PBEsol gives LaInGa (P-6m2) (+1.5% biaxial strain in the (10-10) plane) a density of states within about 0.2 eV of the Fermi level of 0.551 states/eV per atom, a mean Fermi velocity of 4.975 10⁵ m/s, an energy relative to the unstrained cell of 4.150 meV/atom and a mean in-plane stress, positive in tension of 1.800 GPa.

r²SCAN predicts that a sheet of MoReS2Te2 (+2.4% uniaxial strain along a shortest lattice vector) (remark: doubtful) has a work function of 3.68 eV.

MACE-MPA-0 (machine-learned potential) gives Sn5SeTe4 (I4/mmm, No. 139) (remark: without LO-TO splitting) a highest zone-center phonon of 133 cm-1.

PBE gives α-gallium(III) oxide (R-3c, No. 167) (-0.5% isotropic strain within the (11-20) plane) a lattice constant a of 5.052 Å, a lattice constant c of 13.57 Å, a density of 6.197 g/cm³, a mean distance to the nearest neighbour of 1.948 Å, a shortest distance from Ga to its first shell of neighbours of 1.947 Å and a longest distance from Ga to its first shell of neighbours of 2.111 Å. Measurements on unstrained Ga2O3 (corundum type, R-3c) find a = 4.98, c = 13.49 Å. Measurements on unstrained Ga2O3 (corundum, R-3c) find a density of 6.44 g/cm³ (calculated from unit cell).

PBEsol predicts that Hf2Zr3N5 (C2/m) has a formation energy of -1.98 eV/atom.

PBEsol predicts that alpha-cristobalite SiO2 (P41212) (+1% biaxial strain in the (100) plane) has a lattice constant c of 7.107 Å, a density of 2.180 g/cm³, a mean distance to the nearest neighbour of 1.619 Å, a shortest distance from O to its first shell of neighbours of 1.619 Å, a longest distance from O to its first shell of neighbours of 1.620 Å and a strain normal to the (100) plane of 0.107 %. Measurements on unstrained SiO2 (cristobalite, P41212) find a density of 2.26 g/cm³ (X-ray density, phase in fly ash sintered at 1200 C, X-ray diffraction). Measurements on unstrained SiO2 (α cristobalite, P41212) find a = 4.97, c = 6.92 Å.

PBEsol predicts that NaCl-type aluminium phosphide has an elastic constant C44 of 35.07 GPa.

r²SCAN+rVV10 predicts that Fe2Mo (P63/mmc) (remark: doubtful: the average over energy may be far from the value at the Fermi level itself, and can even change the other way) has a spin polarisation near the Fermi level of -6.63 %.

PBEsol gives HfGe2SiO8 (Cmmm, No. 65) (uniaxial strain ∥ [010]: +2.4%) a uniaxial stress, positive in tension of 10.32 GPa.

PBEsol gives V2MgO4 (I41/amd, No. 141) (+0.5% isotropic strain within the (001) plane) a magnetic moment of 0.00 μB/atom.

rSCAN gives a sheet of BiSbSeTe2 (constrained to the InSbSeTe2 lattice) (remark: doubtful) an electron affinity of 4.27 eV.

r²SCAN gives laffittite (HgAgAsS3) (-4.5% isotropic strain within the (001) plane) a hole mass (harmonic mean over directions) of 1.065 m_e, an energy relative to the unstrained cell of 20.31 meV/atom and a mean in-plane stress, positive in tension of -3.076 GPa.

revTPSS predicts that Pt2AgCu5 (Cmmm) has a density of states within about 0.2 eV of the Fermi level of 0.371 states/eV per atom.

PET-OMat-S (machine-learned potential) predicts that FeRuTe2Se2 (P2/m, No. 10) (+0.5% isotropic strain within the (100) plane) (remark: without LO-TO splitting) has a highest zone-center phonon of 279 cm-1.

PBEsol predicts that Li2MnO2 (P-3m1) (+1% uniaxial strain along [0001]) has a magnetic moment of 1.00 μB/atom.

PBEsol gives titanium monosilicide (TiSi) (Cmmm, No. 65) (pressure: 5 GPa) a lattice constant a of 3.598 Å, a lattice constant b of 4.032 Å, a lattice constant c of 3.761 Å, a density of 4.623 g/cm³, a mean distance to the nearest neighbour of 2.602 Å and a shortest distance from Si to its first shell of neighbours of 2.602 Å. As measured, TiSi (Pnma) at ambient pressure has a density of 4.21 g/cm³ (X-ray).

GFN1-xTB (tight binding) gives GaInP2 (P3m1, No. 156) (+0.8% isotropic strain within the (0001) plane) an energy relative to the unstrained cell of 1.316 meV/atom and a mean in-plane stress, positive in tension of 1.113 GPa.

PBEsol gives cubic caesium antimonide (pressure: 1 GPa) an electron effective mass of 0.38 m_e.

PBE gives bcc Fe (Im-3m) (+2% biaxial strain in the (001) plane) a volume of 11.6 Å³/atom. Experiment gives unstrained Fe (Im-3m) a volume of 11.84 Å³/atom (diffraction).

PBEsol predicts that MgCaTe2 (P3m1, No. 156) (+2.4% isotropic strain within the (0001) plane) has an energy relative to the unstrained cell of 3.694 meV/atom and a mean in-plane stress, positive in tension of 0.596 GPa.

CHGNet 0.3.0+D3(BJ) (machine-learned potential) predicts that ZrI4 (P-43m) (-2% biaxial strain in the (001) plane) has a volume of 44.4 Å³/atom.

PBE predicts that FeZr2B2 (P4/mbm, No. 127) (+3.6% [001]/[100] shear strain) has a magnetic moment of 0.06 μB/atom.

r²SCAN predicts that NaCl-type yttrium arsenide has a density of states within about 0.2 eV of the Fermi level of 0.077 states/eV per atom, a shear modulus (Hill average) of 57.38 GPa, a Young's modulus (Hill average) of 139.4 GPa, an elastic constant C11 of 189.5 GPa, an elastic constant C12 of 27.29 GPa and an elastic constant C44 of 45.38 GPa.

PBE predicts that zinc(II) selenide (ZnSe) has a lattice constant a of 5.737 Å, a density of 5.078 g/cm³, a mean distance to the nearest neighbour of 2.484 Å, a shortest distance from Se to its first shell of neighbours of 2.484 Å and a longest distance from Se to its first shell of neighbours of 2.484 Å. Experiment gives it a = 5.668 Å (cubic, 300 K) and a density of 5.264 g/cm³ (sphalerite).